Simulation summary

At the DFT-PBEsol level, monoclinic Sc4InGaN6 in Cm, monoclinic shows a mean atomic volume of 11.2 Å³/atom.

At the PET-OMat-S (machine-learned potential) level, monoclinic CoNiAl2 in P2_1, monoclinic (-3% strain applied along the [100] axis) shows a mean atomic volume of 12.0 Å³/atom.

According to MACE-MPA-0 (machine-learned potential), cubic MoPdSi in F-43m, cubic has a mean atomic volume of 16.4 Å³/atom.

According to DFT-PBE, high-temperature hexagonal CsCuCl3 in P6_3/mmc, hexagonal (at 2 GPa) has a mean atomic volume of 25.4 Å³/atom. Measurements on CsCuCl3 (P6122) at ambient pressure find a volume of 26.94 Å³/atom (diffraction).

At the rev-vdW-DF2 level, α-BeCl2 in Ibam shows a mean atomic volume of 21.6 Å³/atom. As measured, it has a volume of 22.58 Å³/atom (diffraction).

At the PET-OMat-S (machine-learned potential) level, tetragonal Ru4HfTiSi4 in P4/mmm, tetragonal shows a mean atomic volume of 15.4 Å³/atom.

At the SevenNet-l3i5 (machine-learned potential) level, cubic Li2InSn in Fm-3m, cubic shows a mean atomic volume of 20.1 Å³/atom.

According to PET-OMat-S+D3(BJ) (machine-learned potential), triclinic Na4TeO5 in P-1, triclinic (at 4 GPa) has a mean atomic volume of 11.5 Å³/atom. As measured, Na4TeO5 (P-1) at ambient pressure has a volume of 11.88 Å³/atom (diffraction).

At the PET-MAD-S 1.6 (machine-learned potential) level, orthorhombic PtPdSi2 in Pmc2_1, orthorhombic shows a mean atomic volume of 14.9 Å³/atom.

According to rev-vdW-DF2, monoclinic W3MoSe2Te6 in Pm, monoclinic (under biaxial strain of -3% in the (001) plane) has a mean atomic volume of 23.8 Å³/atom.

According to SevenNet-0 (machine-learned potential), tetragonal Sr2SnPbO6 in P4mm, tetragonal has a mean atomic volume of 15.0 Å³/atom.

At the DFT-r2SCAN level, PdPtNi2Si4 in Pm (+1.5% uniaxial strain along [010]) shows a mean atomic volume of 13.6 Å³/atom.

At the MACE-MPA-0 (machine-learned potential) level, body-centered cubic Na shows a mean atomic volume of 36.6 Å³/atom. In experiments on it, the volume is 39.49 Å³/atom (293 K, diffraction).

At the MACE-MPA-0 (machine-learned potential) level, monoclinic Hf2Ti2VN5 in C2/m, monoclinic (under biaxial strain of +1% in the (001) plane) shows a mean atomic volume of 10.5 Å³/atom.

At the LAK level, cubic PbF2 in Fm-3m, cubic (under biaxial strain of -1.5% in the (111) plane) shows a mean atomic volume of 17.5 Å³/atom. Measurements on unstrained PbF2 (Fm-3m) find a volume of 17.46 Å³/atom (diffraction).

At the rev-vdW-DF2 level, GeSi3C4 in Pmm2 (-2% biaxial strain in the (001) plane) shows a mean atomic volume of 10.9 Å³/atom.